Formula  Space group  Case  measured  Functional  Average volume per atom [Å³/atom]
CrRuBr6  C2/m  -  -  rev-vdW-DF2  26
MnPd2Li  Fm-3m  -  -  PBEsol  14
HfSc2PdCu2Zn3  Amm2  under biaxial strain of -1.5% in the (001) plane  -  PET-OMat-S (machine-learned potential)  16
Cs3RhF6  Fm-3m  -  -  PET-MAD-S 1.6 (machine-learned potential)  21
In5Zn  Pmma  -  -  HSE06  25
CS2  P42/mnm  -  -  HSE06+D3  31
HfFeNiSi2  Cccm  -  -  LDA  13
Ti5W4Al  P4/mmm  -  -  r2SCAN  16
HgSe  P42/mnm  -  HgSe (F-43m): volume 28.07 Å³/atom (diffraction)  PET-OMAD-S (machine-learned potential)  30
MgSc3O  Cmmm  -  -  SevenNet-0 (machine-learned potential)  18
Ba2ZrTiN4  P4mm  -  -  PET-MAD-S 1.6 (machine-learned potential)  17
Ta5Nb4  Fmmm  uniaxial strain ε = -0.75% along [010]  -  HSE06  18
InAl7N2P6  Pmm2  uniaxial strain ε = -1.2% along [010]  -  r2SCAN  18
NbCu4  R-3m  -  -  HSE06  13
YHfPt2  P4/mmm  -  -  LDA  19
LiAlO2  P63/mmc  external pressure of 4 GPa  LiAlO2 (P41212) at ambient pressure: volume 10.43 Å³/atom (345 K, diffraction)  rigid-ion Morse (force field)  10
NaAlSi  P4/nmm  -  volume 21.03 Å³/atom (diffraction)  PBEsol  21
C22H14N2O2S  C2/c  under biaxial strain of +1.6% in the (100) plane  unstrained C22H14N2O2S (C2/c): volume 10.67 Å³/atom (293 K, diffraction)  r²SCAN+D3(BJ)  11
Cu3ZnAl2  Immm  -  -  r2SCAN  13
NbZrAl4  F-43m  -  -  PET-OMAD-S (machine-learned potential)  16
Cs2ScI5  P4/mmm  -  -  PBEsol  48
C10H3Br2Cl2IN2  P1  at 1 GPa  C10H3Br2Cl2IN2 (P1) at ambient pressure: volume 16.71 Å³/atom (110 K, diffraction)  r²SCAN+D3(BJ)  15
WMoRuNi  Pmm2  uniaxial strain ε = +0.8% along [010]  -  PET-OMat-S (machine-learned potential)  14
AuTlI4  C2/m  -  -  r²SCAN+rVV10  39